Calculations on C10H4I2N4S4 in P2_1/c with HISS yield a theoretical Eg (direct) of 1.644 eV and a harmonic average of the effective mass of holes over crystal directions of 0.805 m₀. Calculations on Zr2Co2Ni in Immm (ε_biax = +1.6% in the (001) plane, all other strains zero) with r2SCAN yield a theoretical band-gap energy of 0.00 eV. With rev-vdW-DF2, we obtain for platinum ditelluride in P6_3mc a theoretical band-gap energy of 0.00 eV. In experiments on PtTe2 (1T monolayer, P-3m1), the band gap is 0.51 eV (monolayer, film, scanning tunneling spectroscopy). With PBEsol, we obtain for Co2Pt5Ir3Si5 in R3m an enthalpy of formation of -0.08 eV per atom. Calculations on Ca2Ag5Al2 in P4/mmm with optB88-vdW (remark: doubtful) yield an average DOS within approximately ±0.2 eV of the Fermi level of 0.483 states/eV per atom. With GFN1-xTB (tight binding), we obtain for W2MoReSe8 in Imm2 (remark: doubtful: it relaxed to a cell whose proportions differ from the given one's by over 8%) an average DOS within approximately ±0.4 eV of the Fermi level of 0.247 states/eV per atom. Calculations on La5Ag4Al in P4/mmm with r2SCAN yield a cell length a of 3.792 Å, a cell parameter along the c axis of 19.27 Å, a density of 6.911 g/cm^3 and a mean nearest-neighbour (NN) spacing of 3.295 Å. With r²SCAN+rVV10+SOC, we obtain for Au7Ni2 in P-31m (uniaxial strain ∥ [1-100]: -1%) an average DOS within approximately ±0.2 eV of the Fermi level of 0.601 states/eV per atom. Calculations on Ti2TaNbCo2Al10 in I4/mmm with r2SCAN yield a density of 5.265 g/cm^3, a mean nearest-neighbour (NN) spacing of 2.665 Å, a cell length a of 5.334 Å, a cell parameter along the c axis of 16.79 Å and an average distance from the Co site to its 12 nearest neighbors of 2.722 Å. Calculations on ZnMn2TiO6 in R3 with PBEsol yield a theoretical band-gap energy of 0.47 eV. Calculations on MoCo3Si5 in I-4m2 with GFN1-xTB (tight binding) yield a Hill-averaged shear modulus GH of 51.08 GPa, a Hill Young's modulus EH of 138.4 GPa, an elastic stiffness constant C11 of 233.0 GPa, an elastic stiffness constant C12 of 113.4 GPa, an elastic stiffness constant C13 of 130.9 GPa and an elastic stiffness constant C33 of 215.5 GPa. With HISS+SOC, we obtain for Li4Sc3InTe8 in C2/m a theoretical band-gap energy of 0.47 eV. With PET-OMAD-S+D3(BJ) (machine-learned potential), we obtain for orthorhombic BaSi2 in Pnma (-0.75% biaxial strain in the (010) plane) an average volume per atom of 26.0 Å³/atom. In experiments on unstrained BaSi2 (Pnma), the volume is 29.03 Å³/atom (diffraction). Calculations on tetragonal SnTiO3 in P4mm with PBEsol yield an elastic Debye temperature θD of 373.2 K. Calculations on Mo2Re2S7Se in P3m1 (at a pressure of 1 GPa) with rVV10 yield an average volume per atom of 18.4 Å³/atom. With PBEsol, we obtain for Ni8CuAu3 in P-6m2 (at 6 GPa) an average volume per atom of 12.1 Å³/atom. With r2SCAN, we obtain for vanadium monoselenide in P6_3/mmc (-2% equibiaxial strain in (0001)) (remark: not the ground state) a lattice strain Δd/d0 of the (0001) planes of 1.623 %. With DD-r²SCANH, we obtain for GeCl3F3Si in C2/m a theoretical band-gap energy of 8.89 eV. With PET-MAD-S 1.6 (machine-learned potential), we obtain for K2NaZnF6 in I4/m (remark: doubtful; without LO-TO splitting) a highest-frequency Γ mode without LO–TO splitting of 503 cm⁻¹. With WC, we obtain for Pt2Cu2Mn in R-3m (remark: not the ground state) an average DOS within approximately ±0.2 eV of the Fermi level of 0.704 states/eV per atom, a DOS spin polarization near EF of -32.64 % and a largest local spin magnetic moment μ_spin of 3.534 μ_B. With r2SCAN, we obtain for Pb4Sn3Se2Te5 in R3m a theoretical band-gap energy of 0.36 eV. Calculations on AgNi2IO6 in R3 (-2% biaxial strain in the (0001) plane) with r2SCAN (remark: not the ground state) yield a net spin moment of 0.40 μ_B/atom. With SevenNet-0 (machine-learned potential), we obtain for Mg2Cd6S7Se in P3m1 (remark: without LO-TO splitting) a highest-frequency Γ mode without LO–TO splitting of 324 cm⁻¹. With r2SCAN, we obtain for hexagonal iron germanide in P6/mmm a net spin moment of 1.11 μ_B/atom. As measured, FeGe (cubic B20, P213) has a saturation moment per atom of 0.5 μB. With PBEsol, we obtain for Ti4GeN2 in Cmcm (uniaxial strain ∥ [100]: +1.5%) an average volume per atom of 12.1 Å³/atom. With LDA, we obtain for C9H7Sb3 in P-1 a theoretical band-gap energy of 0.00 eV. With HSE06+D3, we obtain for C4H12I4N2 in P-1 a cell length a of 6.466 Å, a b of 7.577 Å, a cell parameter along the c axis of 8.217 Å, a density of 3.021 g/cm^3, a mean nearest-neighbour (NN) spacing of 1.361 Å and a shortest C–neighbor distance in the first coordination shell of 1.088 Å. In the lab, it shows a = 6.519, b = 7.495, c = 8.131 Å (single crystal, 295 K, single-crystal X-ray diffraction, on the paper's own axes). Calculations on IrRh6In in P4/mmm (uniaxial strain ∥ [001]: -1.5%) with PBEsol+DMFT yield a theoretical band-gap energy of 0.00 eV. Calculations on Ni2CuAuSe8 in C2/m with r²SCAN+rVV10 yield an average DOS within approximately ±0.4 eV of the Fermi level of 0.464 states/eV per atom. With LDA, we obtain for CaBiF6 in C2/m an average DOS within approximately ±0.2 eV of the Fermi level of 0.560 states/eV per atom. Calculations on Ga3Al5N7P in P3m1 with r2SCAN yield an enthalpy of formation of -1.07 eV per atom. With PBEsol, we obtain for BaIr2BAs in I4mm (+1.8% shear strain between [110] and [001]) an average DOS within approximately ±0.2 eV of the Fermi level of 0.275 states/eV per atom, a strain-induced change in total energy of 0.822 meV atom⁻¹ and a stress in shear of 0.776 GPa.